Formula; Symmetry; System; experiment; Functional; Remark; Result
2H-Si0.5Ge0.5; -; -0.75% uniaxial strain parallel to [1-100]; -; GFN1-xTB (tight binding); -; calculated direct gap Eg,dir 1.080 eV
ordered In0.5Ga1.5O3; #8; (100)-plane biaxial strain: -2.4%, cell clamped out of plane; -; GFN1-xTB (tight binding); -; "strain-induced change in total energy 8.628 meV per atom; average in-plane stress (σxx + σyy)/2 (tensile > 0) -4.819 GPa"
8H-CSi; #186; under biaxial strain of +0.75% in the (0001) plane; unstrained CSi (8-layer polytype, P63mc): volume = 10.34 Å³/atom (diffraction); GFN1-xTB (tight binding); -; atomic volume 11.4 Å3/atom
AgCs2I6Sb double perovskite; -; -; -; GGA-PBE; -; atomic volume 44.7 Å3/atom
matlockite-type BiBrO; -; under biaxial strain of +2.4% in the (001) plane; unstrained BiBrO (P4/nmm): smallest direct gap = 3.0 eV (293 K, optical absorption); HSE06@PBE; -; calculated direct gap Eg,dir 2.983 eV
Ir2O8TaV; #35; -; -; LAK; doubtful: it includes the strain energy of another functional's geometry; ΔEf -2.04 eV atom⁻¹
simple cubic Bi; Pm-3m; at 0.5 GPa; Bi (R-3m) at ambient pressure: shear modulus = 12 GPa (cast), Young's modulus = 31.7 GPa (298 K); RPBE; -; "total DOS at the Fermi energy 0.577 states/eV per atom; average vF 16.57 10⁵ m/s; Voigt–Reuss–Hill shear modulus 17.52 GPa; Hill-averaged Young's modulus 46.56 GPa; elastic stiffness constant C11 119.0 GPa; elastic stiffness constant C12 8.53 GPa"
O3SiZn; #155; +1.5% uniaxial strain parallel to [11-20]; -; HSE06@PBE; -; calculated band-gap energy 5.16 eV
LiAlZr2O6; P4/mmm; -; -; GGA-PBEsol; -; atomic volume 13.1 Å3/atom
CdHfSb2; #160; pressurized to 1 GPa; -; HSE06@PBE; -; calculated direct gap Eg,dir 1.752 eV
HfSi2; #225; -; -; GGA-PBEsol; -; ΔEf 0.20 eV atom⁻¹
MoSSe; P-6m2; +2% biaxial strain in the (0001) plane; MoSSe (Janus 2H-type monolayer, P3m1): highest zone-centre phonon = 444 cm⁻¹ (monolayer, 10 K, Raman); PBE+D3(BJ); without LO-TO splitting; highest optical phonon frequency at Γ 445 cm^-1
Au2Ni4Si7; #12; -; -; GGA-PBE; -; "a 12.88 angstrom; b-axis lattice constant 3.782 angstrom; unit-cell edge length c 8.011 angstrom; interaxial angle β in the conventional cell 110.0 degrees"
BiCs2I6Li; #123; -; -; LDA; doubtful: it includes the strain energy of another functional's geometry; ΔEf -1.31 eV atom⁻¹
ordered Sc0.5In0.5N; #166; -; -; PET-OMAD-S (machine-learned potential); -; elastic stiffness constant C44 82.29 GPa
LiAsSe2; P4/mmm; -; -; GGA-PBE; doubtful; "near-Fermi-level density of states (DOS, window half-width ≈ 0.2 eV) 0.191 states/eV per atom; average vF 3.739 10⁵ m/s"